First-principles data

monoclinic Ag4HgGe2S7 [No. 9] by HSE06 → E_f -0.32 eV atom⁻¹
triclinic CsGeTaS5 [No. 2] by r²SCAN → bulk modulus B 17 GPa
monoclinic TlV3O8 [No. 11] by r²SCAN → bulk modulus B 32 GPa
orthorhombic Sr4Pd3Ge [No. 38] by r²SCAN → E_f -0.61 eV atom⁻¹
CuHg8Cd3Te12 [P1], (010) surface by r²SCAN+rVV10 → surface energy per unit area 0.31 J/m2
orthorhombic Ag2SnTe2Se [No. 36] by r²SCANh → magnetic moment per atom 0.00 Bohr magnetons per atom
monoclinic La4AuI5 [No. 12] by r²SCAN+rVV10 → bulk modulus B 23 GPa
tetragonal Cd5OS4(120) surface [No. 82] by r²SCAN+rVV10 → surface energy per unit area 0.63 J/m2
Ca2Bi [I4/mmm] by r²SCAN+rVV10 → E_f -0.94 eV atom⁻¹
KLa12Ag3Ge4S28 [P3], (01-11) surface by r²SCAN (remark: perhaps lowered by a distortion) → surface energy per unit area 0.63 J/m2
orthorhombic V2C, single copper impurity atom by r²SCAN → solution energy of Cu 2.20 eV, Cu solution enthalpy at saturation 2.20 eV, Cu impurity relaxation volume Ω_rel -0.3 Å³, heat of solution at saturation minus that from the element 0.00 eV
rhombohedral V3Mn3Si2 [No. 155] by r²SCAN → volume 12.0 A^3/atom
ZnAlSbTe [R3m] by r²SCAN+rVV10 → E_f -0.37 eV atom⁻¹
AuCd-type MoPt(001) surface by BEEF-vdW, on RPBE's structures → ΔE_ads of O* (DFT, BEEF-vdW) -0.68 eV, ΔE_ads of N* (DFT, BEEF-vdW) -0.47 eV, E_ads(N) − E_ads(O) (BEEF-vdW) 0.21 eV
orthorhombic KBaPS4 [No. 62] by PBEsol ΔSCF, scaled to measurement → estimated energy of the first Ce³⁺ 4f–5d absorption band 3.58 eV
monoclinic Fe4AlGe [No. 12] by r²SCAN → average formation energy E_f for a vacancy set 1.06 eV
Y2CSe [R-3m], (10-14) surface by r²SCAN+rVV10 → surface energy per unit area 0.97 J/m2
Ta2ReOs [Fm-3m], (110) surface by the study of adsorption in HSE06 (starting from r²SCAN's structures) → HSE06-calculated hydrogen adsorption energy ΔE_H -1.198 eV
rhombohedral ScGeSe3 [No. 148] by r²SCAN+rVV10 → modulus of rigidity (G) 20 GPa, Young's modulus 50 GPa
rhombohedral ZnAlAsSe [No. 160], Sn_As center by r²SCAN, against HSE06's band edges → acceptor level above the VBM 1.08 eV, deepest defect transition level, from the nearer of the VBM and CBM 1.08 eV
cubic Mg4Te3Se [No. 215] by HSE06 → calculated band gap 3.00 eV
cubic Rh2CrIn [No. 225] by r²SCAN → bulk modulus B 179 GPa
Ba3AlAs3 [Cmce] by G0W0 from r²SCAN (with r²SCAN's spin-orbit coupling added) → calculated direct QP gap (G₀W₀+SOC) 1.50 eV, calculated difference between the direct and fundamental band gaps (G0W0+SOC) 0.01 eV
rhombohedral Y2Rh3Ge(21-31) surface [No. 166] by r²SCAN → E_vac − EF 3.43 eV
double perovskite Sr2DyTaO6 by r²SCAN → E_f -3.48 eV atom⁻¹
zircon-type ScVO4 [I41/amd], Sr on Sc's site by the study of a defect (r²SCAN, along one configuration coordinate) → full width at half-maximum (FWHM) of the defect-related PL band at 300 K 0.69 eV, defect Huang-Rhys factor S 15.9
AuCu3-type YIn3 [No. 221] by r²SCAN → bulk modulus B 61 GPa
monoclinic MgBe2Te3(101) surface [No. 9] by band alignment in G0W0 (on r²SCAN's bands) → G₀W₀ ionisation potential (IP) 6.54 eV, G0W0 electron affinity of the most stable surface 3.20 eV
pyrite-type PdAs2 by r²SCAN → modulus of rigidity (G) 65 GPa, Young's modulus 166 GPa
tetragonal KNaGdTaO5 [No. 129] by r²SCAN → bulk modulus B 87 GPa
orthorhombic Mo2BeB [No. 38] by r²SCAN → density 8.13 g/cm³, E_hull (compound itself excluded from the hull) -32 meV atom⁻¹, cohesive energy per atom 5.74 eV atom⁻¹, DOS(EF) 0.42 per eV per atom
triclinic Ca4ZrN4 [No. 2] by r²SCAN → calculated band gap 1.63 eV